| formula | space group | system | method | result | lab value |
|---|---|---|---|---|---|
| Zn4SeS3 | I-42m | - | r2SCAN | incompressibility 75 GPa | - |
| Cs3KPd2C4 | Cm | - | r2SCAN | volumetric mass density 4.12 g/cm³; cohesive energy of the solid 4.20 eV/atom | - |
| CsW(O2)F5 | Cm | - | r2SCAN+rVV10 | volumetric mass density 4.95 g/cm³; cohesive energy of the solid 4.72 eV/atom | - |
| Sc2NH2 | P-3m1 | - | r2SCAN | r2SCAN resistivity of a square wire of width 8 nm at 300 K 38.1 micro-ohm cm; density × phonon-limited electrical resistivity at 300 K 91.5 μΩ cm g/cm³ | - |
| Bi2Mg6Al3SbTe6 | P31m | (10-10) surface plane | r2SCAN+rVV10 | surface energy per unit area 0.51 J/m² | - |
| hexagonal niobium disilicide | - | (21-30) surface plane | r2SCAN | surface energy per unit area 2.25 J/m² | - |
| Na2InBO4 | I-4 | - | r2SCAN | incompressibility 90 GPa | - |
| RuO2 | I4/m | - | r2SCAN+rVV10 | average volume per atom 13.0 Å³/atom | RuO2 (P42/mnm): volume = 10.46 Å³/atom (diffraction) |